crystal & space group & method & V/N [Å³ per atom] & experiment \\
\hline
clausthalite (lead(II) selenide) & - & GFN1-xTB (tight binding) & 26.0 & volume = 28.67 Å³/atom (298 K, diffraction) \\
ZrVMnOs & F$\bar{4}$3m, no. 216 & PET-OMat-S (machine-learned potential) & 14.9 & - \\